Simulation summary

crystal  space group  system  method  remark  result  measured
WIr  Cmmm  -  hybrid DFT (HSE06)  -  calculated electronic band gap 0.00 eV  -
Mg$_2$Mn$_4$Se$_4$TeS  Cm  -  DFT (LDA)  -  highest spin magnetic moment among all atomic sites 4.623 μ_B  -
CaYPTe  R3m  -  HSE12  -  calculated minimum direct energy gap 2.484 eV; directionally averaged hole effective mass (harmonic mean) 0.265 m_e  -
Rb2GeClBr5  I4mm  -  DSH  -  calculated minimum direct energy gap 3.545 eV  -
TaPtGe  P2$_1$/m  -  DFT (r2SCAN)  -  calculated density 15.34 g cm⁻³; ⟨d$_{NN}$⟩ 2.565 Å; a-axis lattice constant 4.257 Å; unit-cell parameter b 3.524 Å; unit-cell parameter c 6.588 Å; conventional unit-cell parameter β 100.6 deg  -
MnCo$_4$Te$_6$  R$\bar{3}$  -1% biaxial strain parallel to (0001)  DFT (r2SCAN)  not the ground state; doubtful  E$_{strain}$ 0.755 meV per atom; avg. in-plane stress (+ = tension) -0.795 GPa  -
Fe$_3$Co$_4$Pd$_3$  P3m1  -  MACE-MPA-0 (machine-learned potential)  -  cell volume per atom 12.9 Å³ per atom  -
MgZrZn  P4/nmm  -  hybrid DFT (HSE06)  -  cell volume per atom 19.8 Å³ per atom  -
niobium nitride  I4$_1$md  -  SevenNet-l3i5 (machine-learned potential)  -  G$_H$ 141.4 GPa; Hill Young's modulus E$_H$ 360.4 GPa; second-order elastic constant C$_{11}$ 553.0 GPa; second-order elastic constant C$_{12}$ 195.9 GPa; second-order elastic constant C$_{13}$ 133.8 GPa; second-order elastic constant C$_{33}$ 401.9 GPa  NbN (phase not stated): shear modulus = 156 GPa (isotropic average); NbN (ε, hexagonal, P63/mmc): Young's modulus = 480 GPa
VFe$_2$Ni$_3$  P4/mmm  +0.8% biaxial strain parallel to (001)  DFT-PBEsol  -  strain component in the direction normal to (001) -0.738 %  -
Sr2CuWO6  C2/m  -  DFT-PBEsol  -  mean density of states in a window of roughly ±0.2 eV centred on E$_F$ 0.142 states/eV per atom; electron spin polarization in an energy window around E$_F$ -40.27 %; highest spin magnetic moment among all atomic sites 0.597 μ_B  Sr2CuWO6 (I4/m): ordered moment = 0.57 μB (for Cu, at 3 K, by neutron diffraction, on a powder)
C3H5AuFAs  P21/m  -  rVV10  -  cell volume per atom 10.0 Å³ per atom  -